Computed values

At the PET-OMat-S (machine-learned potential) level, W5Mn3 in No. 123 shows an atomic volume of 14.4 Å^3/atom. At the PET-OMat-S (machine-learned potential) level, Ag3ZrSe4 in No. 7 shows an atomic volume of 28.3 Å^3/atom. According to DFT-PBEsol, Pb2SeS in No. 123 (+1.5% biaxial strain in the (001) plane) has an atomic volume of 27.8 Å^3/atom. At the EAM (force field) level, Pd9NiAg2 in No. 123 shows an atomic volume of 14.8 Å^3/atom. According to DFT-PBEsol, AlSb (aluminum antimonide) in No. 63 has an atomic volume of 23.0 Å^3/atom. When AlSb (F-43m) is measured, the volume is 28.86 Å³/atom (diffraction). At the PET-OMat-S (machine-learned potential) level, CaFeSb2O6 in R3 shows an atomic volume of 14.0 Å^3/atom. At the SevenNet-l3i5+D3(BJ) (machine-learned potential) level, InGaAl6P8 in No. 8 shows an atomic volume of 20.8 Å^3/atom. At the vdW-DF2 level, orthorhombic potassium niobate (at 7.5 GPa) shows an atomic volume of 13.2 Å^3/atom. In the lab, KNbO3 (Amm2) at ambient pressure shows a volume of 12.94 Å³/atom (diffraction). At the PET-MAD-S 1.6 (machine-learned potential) level, HfPtGe in P63mc shows an atomic volume of 17.7 Å^3/atom. According to PET-OMAD-S (machine-learned potential), Pb3SSe2 in No. 12 (Immm order) has an atomic volume of 27.5 Å^3/atom. According to DFT-PBEsol, Ir6CoNi in No. 12 (spins parallel) has an atomic volume of 13.2 Å^3/atom. At the DFT-PBEsol level, Hg3SeTe2 in C2 shows an atomic volume of 28.4 Å^3/atom. According to r2SCAN+rVV10, CdI2-type tin diselenide (+1.5% biaxial strain in the (10-10) plane) has an atomic volume of 27.0 Å^3/atom. Measurements on unstrained SnSe2 (P-3m1) find a volume of 25.64 Å³/atom (diffraction). According to r2SCAN+D3(BJ)-ATM, CTe2 (carbon ditelluride) in No. 136 (at 2 GPa) has an atomic volume of 31.0 Å^3/atom. At the DFT-PBEsol level, ZnAl2SnO6 in No. 146 shows an atomic volume of 9.8 Å^3/atom. According to DFT-r2SCAN, Ga4AlP3Sb2 in No. 44 has an atomic volume of 23.5 Å^3/atom. According to HSE06+D3, C2H2N2O in No. 62 (at 3 GPa) has an atomic volume of 9.7 Å^3/atom. At the DFT-PBEsol level, In3Al2P5 in No. 160 shows an atomic volume of 23.3 Å^3/atom. At the Stillinger-Weber (force field) level, Zn4S3Se in No. 115 shows an atomic volume of 20.6 Å^3/atom. At the r2SCAN+D3(BJ) level, HgB2C8N8 in No. 164 shows an atomic volume of 16.3 Å^3/atom. At the AM05 level, Ta6WPd in I4/mmm shows an atomic volume of 16.9 Å^3/atom. According to PET-MAD-S 1.6+D3(BJ) (machine-learned potential), Sc2Si4O11 in No. 2 (at 3 GPa) has an atomic volume of 13.6 Å^3/atom. According to PET-MAD-S 1.6 (machine-learned potential), HgTe (mercury telluride) in No. 216 (-2% biaxial strain in the (110) plane) has an atomic volume of 34.9 Å^3/atom. Measurements on unstrained HgTe (F-43m) find a volume of 34.01 Å³/atom (diffraction). According to DFT-r2SCAN, MgCoGaO4 in No. 74 has an atomic volume of 9.7 Å^3/atom. At the DFT-r2SCAN level, TaGe2 (tantalum digermanide) in No. 62 shows an atomic volume of 16.8 Å^3/atom. Experiment gives TaGe2 (P6222) a volume of 15.79 Å³/atom (diffraction). At the DFT-r2SCAN level, BaPd2Sb2 in No. 139 (+1.2% uniaxial strain along [100]) shows an atomic volume of 25.1 Å^3/atom. At the MACE-MPA-0 (machine-learned potential) level, ZrTaMo6 in No. 38 shows an atomic volume of 16.7 Å^3/atom. At the DFT-r2SCAN level, CdSnAsSb in No. 9 (-1% uniaxial strain along [001]) shows an atomic volume of 31.4 Å^3/atom. According to DFT-PBEsol, La4ZnCd2HgSi4 in C2 (at 1.5 GPa) has an atomic volume of 23.2 Å^3/atom. According to DFT-r2SCAN, In2PSb in P-4m2 (at 4.5 GPa) has an atomic volume of 22.8 Å^3/atom. According to r2SCAN-L, Pt6AgAu in P4/mmm has an atomic volume of 16.1 Å^3/atom. According to DFT-r2SCAN, Co7Ni2 in P-31m has an atomic volume of 10.7 Å^3/atom.